Within RPBE, FeCoPdNi (Pmmm) is found to have a net spin moment of 1.4 μB/atom. Experiment gives Fe0.25Co0.25Ni0.25Pd0.25 (alloy, Fm-3m) a saturation moment per atom of 1.458 μB (50 K, isothermal magnetization curve).
molybdenum diselenide (Pa-3, no. 205) (pressurized to 1.5 GPa) was studied in LDA, where its net spin moment equals 0.5 μB/atom.
Fe₅Rh₄Co (P4/m, no. 83) was studied in PBEsol, where its net spin moment equals 2.1 μB/atom.
Within PBE, K₂NaCrF₆ (Fm-3m, no. 225) is found to have a net spin moment of 0.3 μB/atom.
Co₄Ag₃Al₇ (P3m1, no. 156) was studied in PBEsol, where its net spin moment equals 0.2 μB/atom.
MnCuGa₂ (P4/mmm, no. 123) was studied in MS2, where its net spin moment equals 0.6 μB/atom.
Co3Ag3Sn2 (Pmm2) (-2% biaxial strain in the (100) plane) was studied in PBE (remark: doubtful: the k-mesh, or the interpolation on it, may be too coarse), where its net spin moment equals 0.6 μB/atom.
Within PBE+U, SrNi3Pb4O12 (R3) is found to have a net spin moment of 0.3 μB/atom.
CdMnSe2 (Cm) (+2.25% uniaxial strain along [001], other dimensions held) was studied in PBEsol, where its net spin moment equals 0.0 μB/atom.
HfTi₂VS₈ (P2/m, no. 10) was studied in PBEsol, where its net spin moment equals 0.1 μB/atom.
Within PBEsol, CoPd₃Ni₂ (C2/m, no. 12) (-1.5% uniaxial deformation along [001]) is found to have a net spin moment of 0.7 μB/atom.
Within LDA, IrCo₂ (P-3m1, no. 164) is found to have a net spin moment of 1.0 μB/atom.
VPtSi (P-62m, no. 189) was studied in PBE (remark: not the ground state), where its net spin moment equals 0.4 μB/atom.
Within PBEsol, MnFePtPd₉ (P3m1, no. 156) (constrained to the MnFePtNi₉ lattice) is found to have a net spin moment of 0.7 μB/atom.
Within r²SCAN+D3(BJ), W₂MoReS₈ (P-6m2, no. 187) is found to have a net spin moment of 0.1 μB/atom.
Within PBE+U, SbNiO₃ (R3, no. 146) is found to have a net spin moment of 0.0 μB/atom.